Simulation summary

[r²SCAN] AlH3 (Pnnm): calculated smallest direct gap = 3.967 eV [measured: AlH3 (R-3c): optical gap = 3.72 eV (powder, UV-vis diffuse reflectance absorption edge)]
[SevenNet-0 (machine-learned potential)] intermetallic LaGdY₁₀ (Cm, No. 8): volume = 33.0 Å³ per atom
[PW91] CuO (cupric oxide) (P4₂/mmc, No. 131), (101) face, t_film = 7.7 Å: surface energy = 0.83 J/m²
[GGA-PBEsol] Cd3Hg3S2Se4 (P3m1), Sb substituting for Se (site 2 of 4), 8.33% Sb (remark: doubtful: the moment doesn't fit the electron count, so bands are partly filled on this k-mesh): net spin moment of the cell = 0.557 μB, largest spin moment on one atom = 0.084 μB
[r²SCAN] Heusler LiAg₂In (Fm3̄m, No. 225): lattice constant a = 6.570 Å [measured: a = 6.57 Å (290 K, X-ray powder diffraction)]
[MACE-MPA-0 (machine-learned potential)] Si₂GeSn (P3m1, No. 156), neutral Sn-on-Ge antisite (SnGe), 36 atoms per supercell, pure elements as reference: formation energy = 0.13 eV
[LDA] TiPtSSe₃ (C2/m, No. 12) (remark: doubtful: it includes the strain energy of another functional's geometry): formation energy = -0.77 eV per atom
[PBE+D3(BJ)] Ta2NiS5 (Cmcm), sheet, 1 layer: mean distance to the nearest neighbour = 2.343 Å, height between the outermost atoms = 4.158 Å, lattice constant a = 3.370 Å, lattice constant b = 14.99 Å
[GGA-PBEsol] indium gallium antimonide InGa₄Sb₅ (Cm, No. 8), Al atom occupying a Ga lattice site (AlGa) (site 2 of 4), 1/12 substitution: lattice constant a = 14.53 Å, lattice constant b = 4.377 Å, lattice constant c = 10.74 Å, mean distance from the doped site to its 4 nearest neighbours = 2.671 Å, change in volume per atom = 0.157 %
[r²SCAN] Li₂VO₂F (lithium vanadium oxyfluoride) (C2/m, No. 12): volume = 8.3 Å³ per atom
[LDA] intermetallic RhPt (P4/mmm, No. 123), (101) face, t_film = 20.3 Å: density of states within about 0.2 eV of the Fermi level = 1.887 states/eV per atom
[GGA-PBEsol] indium vanadium carbide InVC₂ (P6₃mc, No. 186), (101̄0) face, t_film = 5.9 Å: surface energy = 1.57 J/m²
[r²SCAN] indium gallium sulfide InGaS₂, 2D slab: lattice constant a = 3.729 Å, height between the outermost atoms = 4.892 Å
[GGA-PBEsol] manganese niobium oxide Mn₂Nb₂O₇ (C2/m, No. 12) (remark: not the ground state): volume = 13.8 Å³ per atom
[MS2] LiMgPdSn-type VFeCoSi: density of states within about 0.4 eV of the Fermi level = 0.336 states/eV per atom, spin polarisation near the Fermi level = 90.29 %, largest spin moment on one atom = 1.102 μB
[GGA-PBEsol] tin germanide SnGe₃ (R3m, No. 160), (112̄0) face, 6.3 Å thick hydrogen-passivated film: surface energy relative to the bulk and H2 molecules = 0.358 J/m²
[r²SCAN] rosiaite (lead metaantimonate), (112̄0) face, t_film = 10.8 Å (remark: doubtful: it includes the strain energy of another functional's geometry): surface energy = 1.16 J/m²
[SCAN] Sb4Se3Te3 (C2/m): calculated gap between filled and empty levels = 0.111 eV
[r²SCAN] Hf₄C₃N (Pm3̄m, No. 221), Se atom occupying a C lattice site (SeC), 1/12 substitution (remark: doubtful: it includes the strain energy of another functional's geometry): substitution energy = 2.31 eV
[GGA-PBEsol] Al2NP (R-3m), (11-20) surface, 6.3 Å film (remark: doubtful): density of states within about 0.2 eV of the Fermi level = 0.148 states/eV per atom
[GGA-PBEsol] wurtzite magnesium oxide (P6₃mc, No. 186), Al atom occupying a Mg lattice site (AlMg), 1/18 substitution: substitution energy = 0.60 eV
[LDA] lead tin oxide PbSn₃O₄ (Amm2, No. 38), 2D slab, 2L (remark: doubtful): electron affinity = 3.17 eV
[HSE06@PBE] ZrNCl (zirconium nitride chloride), Br atom occupying a Cl lattice site (BrCl) in a sheet, 1/8 substitution: calculated widest gap near the Fermi level = 3.143 eV, calculated gap between filled and empty levels = 3.143 eV
[PW91] magnesium zinc oxide Mg₅ZnO₆ (C2/m, No. 12), (100) face, t_film = 13.6 Å (remark: doubtful: it includes the strain energy of another functional's geometry): surface energy = 2.29 J/m²
[GGA-PBE] lead silicide PbSi₉ (R3m, No. 160): volume = 22.1 Å³ per atom
[GGA-PBE] wurtzite aluminum arsenide (P6₃mc, No. 186): lattice constant a = 4.044 Å, lattice constant c = 6.648 Å, density = 3.594 g/cm³, mean distance to the nearest neighbour = 2.479 Å, shortest distance between two atoms = 2.479 Å [measured: AlAs (zincblende, F-43m): density = 3.76 g/cm³ (calculated from lattice parameter)]
[vdW-DF-C09] Tl2Ga2SSe3 (P3m1), P substituting for Se (site 2 of 3), 8.33% P (remark: doubtful: the moment doesn't fit the electron count, so bands are partly filled on this k-mesh): net spin moment of the cell = 0.526 μB, largest spin moment on one atom = 0.057 μB
[PBE+D4] Na₆Cl₅Br (C2/m, No. 12), neutral Na-site vacancy (VNa) (next to 1 Br and 5 Cl), 36 atoms per supercell, pure elements as reference (remark: doubtful: it includes the strain energy of another functional's geometry): formation energy = 4.80 eV
[GGA-PBEsol] yttrium gallium oxide YGaO₃ (R32, No. 155), neutral Ga-on-Y antisite (GaY), 40 atoms per supercell, pure elements as reference: formation energy = 3.80 eV
[r2SCAN+D3(BJ)] Bi₅SbSeTe₅ (P3m1, No. 156), neutral native Sb interstitial (Sbᵢ), 36 atoms per supercell, pure elements as reference (remark: doubtful: it includes the strain energy of another functional's geometry): formation energy = 2.43 eV
[vdW-DF-cx] Na6SbBi (P-6m2), (11-20) surface, 13.4 Å film: ionization potential = 3.61 eV
[GGA-PBEsol] Mn₃ZnCo₂Ga₂N₂ (Fmmm, No. 69): calculated band gap = 0.00 eV